DFT results

Formula	Symmetry	Theory	Result	experimental value
Ra3Tl2O5Cl2	I4/mmm	r²SCAN	elastic tensor component C11 111 GPa; elastic tensor component C12 76.3 GPa; elastic tensor component C13 37.1 GPa; elastic tensor component C33 82.4 GPa; elastic tensor component C44 21.4 GPa; elastic tensor component C66 47.2 GPa	-
TcAcPO	P4/nmm	r²SCAN	volume-specific absorption cross-section σ_abs/V of a small sphere in H₂O (400–700 nm) 13 μm²/μm³; volume-specific absorption cross-section σ_abs/V of a small sphere in H₂O (700–1350 nm) 9.7 μm²/μm³	-
PbCo2H3P3O9	Cm	r2SCAN+U	mean net atomic charge of Pb from Bader analysis 1.56 e; mean net atomic charge of Co from Bader analysis 1.48 e; mean net atomic charge of H from Bader analysis -0.59 e; mean net atomic charge of P from Bader analysis 3.66 e; mean net atomic charge of O from Bader analysis -1.53 e	-
C12H12Cl4N2O2Pu	P-1	r2SCAN+rVV10	shear modulus μ 7.8 GPa; Young's modulus 20.4 GPa; negative ratio of transverse to axial strain 0.31; ρ 2.49 g/cc; incompressibility K 15.9 GPa; universal anisotropy index A^U 4.3	-
PuYRb2S4	P2/m	r2SCAN+rVV10	effective DOS Nv (T = 300 K) 3.2e+19 cm⁻³; splitting between the top valence band and the next same-spin band 0.14 eV; absolute VBM↑–VBM↓ separation 1.66 eV	-
CsTl	Fddd	r²SCAN	E_form -0.21 eV/atom	-
In2PdRh2Sc5	P4/mbm	r²SCAN	volume-specific absorption cross-section σ_abs/V of a small sphere in H₂O (400–700 nm) 16 μm²/μm³; volume-specific absorption cross-section σ_abs/V of a small sphere in H₂O (700–1350 nm) 5.8 μm²/μm³	-
In7Ir2Zr	I4/mmm	r²SCAN	bulk modulus 103 GPa	-
LaIn(AsO4)2	I-4	r²SCAN	n(In 5p) per atom summed over filled states 0.7; centre of gravity of the occupied In 5p states with respect to the top of the valence band -3.80 eV; n(As 4s) per atom summed over filled states 0.6; centre of gravity of the occupied As 4s states with respect to the top of the valence band -8.25 eV; n(As 4p) per atom summed over filled states 1.2; centre of gravity of the occupied As 4p states with respect to the top of the valence band -4.63 eV	-
BaSrSi	Pnma	r²SCAN	average electron effective mass 0.92 m0	-
Mg2Zn11	Pm-3	r²SCAN	average volume per atom 15.2 A^3/atom	volume 16.04 Å³/atom (diffraction)
UHo2O6	Immm	r2SCAN shifted to the HSE06 gap	long-wavelength refractive index 2.27; optical dielectric constant 5.17; RI at 589 nm 2.37; Δn(λ → ∞) 0.055; 589 nm birefringence 0.060; Vd 17	-